Simulation summary

ScAlN2 (P-4m2); HSE06; theoretical Eg: 3.4 eV
trigonal FOY; PBE0@PBE; theoretical Eg: 7.6 eV; vs experimental value: band gap = 7.2 eV (powder)
TaW2 intermetallic (I4/mmm, no. 139); r²SCAN+rVV10; theoretical Eg: 0.0 eV
cubic AsB (F-43m, no. 216), (001) biaxial strain, ε = +1.5%; LDA; theoretical Eg: 0.9 eV; vs experimental value: unstrained AsB (cubic (zinc blende), F-43m): band gap = 1.82 eV (single crystal, 300 K, UV-visible absorption)
hafnium tungsten carbide (HfWC) (P3m1, no. 156); WC; theoretical Eg: 0.0 eV
3C-SiC (F-43m), -3% uniaxial strain along [001], other dimensions held; GFN1-xTB (tight binding); theoretical Eg: 1.8 eV; vs experimental value: unstrained SiC (3C, F-43m): band gap = 2.2 eV (bulk)
RhPtAl2 (P4/mmm); SCAN; theoretical Eg: 0.0 eV
BeZnSe2 (R3m), +1% biaxial strain in the (0001) plane; HSE06@PBE; theoretical Eg: 3.4 eV
wurtzite MgO (P63mc, no. 186), lattice parameters set to ZnO values; HSE06; theoretical Eg: 5.3 eV; vs experimental value: unstrained MgO (Fm-3m): band gap = 7.8 eV (direct)
fcc Cu, under biaxial strain of -2.4% in the (001) plane, other dimensions fixed; WC; theoretical Eg: 0.0 eV; vs experimental value: unstrained Cu (Fm-3m): band gap = 0 eV (a metal, no gap)
antiperovskite Ca3NSb, uniaxially strained by +1.6% along [001], zero transverse strain; LDA; theoretical Eg: 0.2 eV
MgZnO2 (P4/mmm), +2.4% biaxial strain in the (110) plane, other dimensions held; WC; theoretical Eg: 1.3 eV; vs experimental value: Mg0.5Zn0.5O (alloy): band gap = 4.5 eV (film)
yttrium platinum arsenide (YPtAs) (F-43m, no. 216), lattice parameters set to YPtSb values; AM05; theoretical Eg: 0.0 eV
rutile-type F2Zn; PBEsol; theoretical Eg: 3.4 eV; vs experimental value: band gap = 7.0 eV
oldhamite (CaS), (111) biaxial strain, ε = -0.8%; PBE; theoretical Eg: 2.2 eV; vs experimental value: unstrained CaS (Fm-3m): band gap = 4.41 eV
Cu3Au-type Cu3Pd; PBE; theoretical Eg: 0.0 eV; vs experimental value: Cu3Pd (Fm-3m): band gap = 0 eV (a metal, no gap)
bromellite (BeO); HSE06@PBE; theoretical Eg: 9.6 eV; vs experimental value: band gap = 10.59 eV (wurtzite)
scheelite-type INaO4; PBE0@PBE; theoretical Eg: 4.7 eV
magnesium lead selenide (MgPb3Se4) (Pm-3m, no. 221); PBE; theoretical Eg: 0.0 eV
calcium beryllium nitride (CaBe2N2) (I4/mcm, no. 140); HSE06@PBE; theoretical Eg: 3.9 eV
BGaP2 (P3m1, no. 156); GW (G₀W₀@PBE); theoretical Eg: 1.0 eV
CLi2N2 (I4/mmm, no. 139); PBE0; theoretical Eg: 5.7 eV
As2BGa (R3m, no. 160), +1.5% uniaxial deformation along [0001]; r²SCAN; theoretical Eg: 0.6 eV
antifluorite Na2Se (Fm-3m); GW (G₀W₀@PBE); theoretical Eg: 3.7 eV
AlAsIn2P2 (I-4m2, no. 119), lattice parameters set to In2GaP2As values; PBEsol; theoretical Eg: 0.9 eV
zinc-blende GaP, under 2 GPa; GW (G₀W₀@PBE); theoretical Eg: 2.1 eV; vs experimental value: GaP (F-43m) at ambient pressure: band gap = 2.24 eV (300 K)
rock-salt LaSe (Fm-3m, no. 225); HSE06; theoretical Eg: 0.0 eV; vs experimental value: band gap = 0 eV (NaCl type, a metal, no gap)
zinc-blende GaSb, under 2 GPa; B3PW91; theoretical Eg: 1.3 eV; vs experimental value: GaSb (zincblende, F-43m) at ambient pressure: band gap = 0.67 eV (300 K)
BaV2H2 (P-3m1); PBEsol; theoretical Eg: 0.0 eV
Ga3P2Sb (Imm2, no. 44); PBEsol; theoretical Eg: 0.6 eV; vs experimental value: Ga3P2Sb (alloy, F-43m): band gap = 1.65 eV (film)
cadmium mercury telluride (CdHgTe2) (R3m, no. 160); PBE+D3; theoretical Eg: 0.0 eV
hafnium zirconium boride (Hf2ZrB6) (R-3m, no. 166); PBE; theoretical Eg: 0.0 eV